Simulation summary

| Formula | Space group | Case | Functional | Result | measured |
|---|---|---|---|---|---|
| PbRuP2 | R3m, rhombohedral | external pressure of 8 GPa | GGA-PBEsol | lattice parameter along the a axis 3.822 Å; cell length c 19.10 Å; calculated density 7.633 g cm⁻³; average nearest-neighbour interatomic distance 2.301 Å; shortest bond length from P to its first coordination sphere 2.203 Å; longest P bond length in the first coordination shell 2.221 Å | - |
| silver nitrate | R-3c, rhombohedral | - | GGA-PBE | lattice parameter along the a axis 5.213 Å; cell length c 17.71 Å; calculated density 4.061 g cm⁻³; average nearest-neighbour interatomic distance 1.518 Å | a = 5.174, c = 17.018 Å (calcite type (NaNO3 structure), hexagonal cell, 483 K); AgNO3 (Pbca): density = 4.352 g/cm³ (given as specific gravity) |
| MnGaGe | P4/nmm | - | GGA-PBE | lattice parameter along the a axis 3.943 Å; cell length c 5.873 Å; calculated density 7.176 g cm⁻³; average nearest-neighbour interatomic distance 2.530 Å; shortest bond length from Ge to its first coordination sphere 2.518 Å; longest Ge bond length in the first coordination shell 2.790 Å | a = 3.963, c = 5.895 Å (Cu2Sb type) |
| InGaAl2O6 | R3 | -1.2% uniaxial strain along [0001] | GGA-PBEsol | lattice parameter along the a axis 5.034 Å; cell length c 13.18 Å; calculated density 5.762 g cm⁻³; average nearest-neighbour interatomic distance 1.908 Å; shortest bond length from In to its first coordination sphere 2.070 Å; longest In bond length in the first coordination shell 2.291 Å | - |
| W2MoN3 | Amm2, orthorhombic | (010) in-plane biaxial strain of -1.5% | GGA-PBE | lattice parameter along the a axis 2.844 Å; b lattice parameter 2.903 Å; cell length c 14.71 Å; calculated density 13.82 g cm⁻³; average nearest-neighbour interatomic distance 2.168 Å; shortest bond length from N to its first coordination sphere 2.142 Å | - |
| NaSn2As2 | R-3m | - | r²SCAN | lattice parameter along the a axis 4.027 Å; cell length c 27.66 Å; calculated density 5.261 g cm⁻³; average nearest-neighbour interatomic distance 2.769 Å; shortest bond length from Sn to its first coordination sphere 2.690 Å; longest Sn bond length in the first coordination shell 2.690 Å | a = 4.006, c = 27.581 Å (diffraction) |
| Pb2ZrSnO6 | R3m, rhombohedral | - | GGA-PBE | lattice parameter along the a axis 5.888 Å; cell length c 14.67 Å; calculated density 8.144 g cm⁻³; average nearest-neighbour interatomic distance 2.141 Å | - |
| Sc7AlN8 | C2/m | +1% uniaxial strain along [010] | GGA-PBEsol | lattice parameter along the a axis 13.62 Å; b lattice parameter 3.158 Å; cell length c 10.35 Å; calculated density 4.326 g cm⁻³; average nearest-neighbour interatomic distance 2.187 Å; shortest bond length from N to its first coordination sphere 2.155 Å | - |